Simulation summary

At the GGA-PBEsol level, HgCd$_4$Se$_2$Te$_3$ (space group No. 44) shows a formation energy per atom of -0.39 eV per atom.

At the r2SCAN meta-GGA level, W$_6$BaO$_{18}$ (space group No. 183) (biaxially strained by -3% in the (0001) plane) shows a mean density of states in a window of roughly ±0.4 eV centred on E$_F$ of 0.131 states/eV per atom.

According to RPBE, PbLiN (space group No. 131) (external pressure of 3 GPa) has a calculated electronic band gap of 0.00 eV.

According to PET-OMat-S (machine-learned potential), InYN$_2$ (space group No. 164) has a volume per atom of 13.9 Å³ per atom.

At the GGA-PBEsol level, HfTiO$_4$ (hafnium titanate) (space group No. 115) (external pressure of 9 GPa) shows a volume per atom of 9.9 Å³ per atom.

According to GGA-PBE, NaLiTaNbO6 (space group C2) (+2% biaxial strain in the (100) plane, other dimensions held) has a hole effective mass (harmonic mean over directions) of 2.215 m_0, an energy difference ΔE with respect to the unstrained lattice of 4.648 meV atom⁻¹ and an average in-plane stress (tensile positive) of 3.037 GPa.

According to GGA-PBEsol, Pb2SnSe3 (space group Cmmm) has a unit-cell parameter a of 6.065 Å, a lattice parameter b of 18.12 Å, a c lattice constant of 6.063 Å, a crystal density of 7.678 g/cm^3 and a mean nearest-neighbour (NN) spacing of 3.001 Å.

According to GGA-PBEsol, CoPtSn4 (space group P4/mmm) has a formation energy per atom of -0.31 eV per atom.

According to vdW-DF-C09, a sheet of MoSSe (remark: doubtful) has an IP of 5.64 eV.

At the r2SCAN meta-GGA level, SrZrO3 (space group Pnma) shows a Hill shear modulus of 89.72 GPa, a modulus of elasticity (Hill average) of 226.9 GPa, a Poisson's ratio (Voigt–Reuss–Hill average) of 0.264, a polycrystalline longitudinal sound velocity of 7.196 km/s and a transverse acoustic velocity v$_T$ in polycrystalline form of 4.073 km/s. In the lab, SrZrO3 (Pnma) shows a Young's modulus of 169.5 GPa (perovskite, ceramic, pressureless sintered, nanoindentation) and a Poisson's ratio of 0.25.

At the MS2 level, NbTaLi$_2$O$_6$ (space group No. 107) (+1.5% biaxial (001) strain at constant perpendicular cell length) shows an energy difference ΔE with respect to the unstrained lattice of 5.839 meV atom⁻¹ and an average in-plane stress (tensile positive) of 5.231 GPa.

According to MACE-MPA-0 (machine-learned potential), Al$_4$ZnMgO$_8$ (space group No. 216) (-3% axial strain in the [001] direction) has a volume per atom of 9.7 Å³ per atom.

According to PBE+D3, wurtzite aluminum nitride (space group No. 186) (biaxially strained by +2.4% in the (11$\bar{2}$0) plane) (remark: without LO-TO splitting) has a maximum zone-center phonon frequency (no LO-TO splitting) of 689 cm^-1. In experiments on AlN (F-43m), the highest zone-centre phonon is 646 cm⁻¹ (film, infrared spectroscopic ellipsometry).

At the DFT-LDA level, SrP$_2$ (space group No. 139) shows a mean density of states in a window of roughly ±0.2 eV centred on E$_F$ of 0.574 states/eV per atom and an avg. Fermi velocity v$_F$ of 6.131 10⁵ m/s.

At the DFT-LDA level, C (carbon) (space group No. 227) (remark: without LO-TO splitting) shows a maximum zone-center phonon frequency (no LO-TO splitting) of 1322 cm^-1. Measurements on it find a highest zone-centre phonon of 1331 cm⁻¹ (diamond, Raman).

According to GGA-PBE, Si$_5$C$_4$Ge (space group No. 82) (biaxially strained by +0.5% in the (001) plane) has a softest optical mode frequency at q = 0 (negative if unstable) of 218.5 cm^-1.

At the mBJ level, Hf$_2$SnO$_6$ (space group No. 21) shows a calculated direct gap E$_g$,dir of 6.078 eV.

According to WC, MgZnO2 (space group P3m1) (+2% biaxial strain in the (0001) plane) has a calculated direct gap E$_g$,dir of 1.687 eV. Experimentally, MgZnO2 (alloy, P63mc) has a band gap of 4.5 eV (film).

According to GGA-PBE, Ga$_3$As$_2$Sb (space group No. 6) has a calculated electronic band gap of 0.00 eV.

At the GGA-PBE level, CaWO4 (space group I41/a) (-1% biaxial strain in the (001) plane) shows an energy difference ΔE with respect to the unstrained lattice of 1.499 meV atom⁻¹ and an average in-plane stress (tensile positive) of -1.604 GPa.

According to GLLB-SC, Zr3Sn3N8 (space group R-3m) (remark: doubtful) has a hole effective mass (harmonic mean over directions) of 0.730 m_0.

At the SCAN level, Co$_2$RuTa (space group No. 123) shows a volume per atom of 12.5 Å³ per atom.

According to HSE06 hybrid DFT, AlGa$_2$ScN$_4$ (space group No. 111) (external pressure of 8 GPa) has a calculated electronic band gap of 4.15 eV.

According to GGA-PBEsol, Si$_4$GeC$_3$ (space group No. 215) (remark: doubtful) has a mean density of states in a window of roughly ±0.2 eV centred on E$_F$ of 0.114 states/eV per atom.

At the r2SCAN+D3(BJ) level, TiHf$_2$Se$_4$Te$_2$ (space group No. 156) (+2.4% biaxial (0001) strain at constant perpendicular cell length) shows an energy difference ΔE with respect to the unstrained lattice of 11.19 meV atom⁻¹ and an average in-plane stress (tensile positive) of 2.803 GPa.

According to PBE+D3(BJ), CdI2-type iridium ditelluride (+0.75% axial strain in the [11$\bar{2}$0] direction) has a mean density of states in a window of roughly ±0.2 eV centred on E$_F$ of 0.570 states/eV per atom, an avg. Fermi velocity v$_F$ of 6.019 10⁵ m/s, an energy difference ΔE with respect to the unstrained lattice of 0.354 meV atom⁻¹ and an axial stress under uniaxial loading (tensile positive) of 0.626 GPa.

According to PBE+D3(BJ), Ga$_4$Se$_3$S (space group No. 156) (biaxially strained by +1% in the (0001) plane) has an average electron effective mass of 0.12 m_0.

According to GGA-PBEsol, InGaAsSb (space group Pmm2) (-2.25% uniaxial strain along [010]) has an energy difference ΔE with respect to the unstrained lattice of 3.717 meV atom⁻¹ and an axial stress under uniaxial loading (tensile positive) of -1.836 GPa.

According to GGA-PBE, a nanosheet of Sb$_3$InSe$_2$Te$_4$ has a unit-cell parameter a of 4.219 Å, a lattice parameter b of 7.349 Å, a mean nearest-neighbour (NN) spacing of 2.919 Å, a geometric thickness (center to center of the outermost atoms) of 7.023 Å, a shortest Sb–X distance (X in the first shell) of 2.893 Å and a maximum first-shell Sb–neighbour separation r$_{max}$ of 3.200 Å.

At the r2SCAN+D3(BJ) level, PBr$_3$ (phosphorus tribromide) (space group No. 173) shows a bulk modulus K of 8 GPa.

According to GGA-PBEsol, AlGaAs$_2$ (space group No. 9) has a crystal density of 4.452 g/cm^3, a mean nearest-neighbour (NN) spacing of 2.458 Å, a unit-cell parameter a of 8.019 Å, a lattice parameter b of 13.89 Å, a c lattice constant of 7.723 Å and an interaxial angle β in the conventional cell of 121.2 deg.

According to CHGNet 0.3.0 (machine-learned potential), NbIr3 (space group Pm-3m) has a Hill shear modulus of 42.35 GPa, a modulus of elasticity (Hill average) of 120.5 GPa, an elastic modulus C$_{11}$ of 299.0 GPa, an elastic modulus C$_{12}$ of 242.3 GPa, an elastic modulus C$_{44}$ of 55.40 GPa and a Poisson's ratio (Voigt–Reuss–Hill average) of 0.423.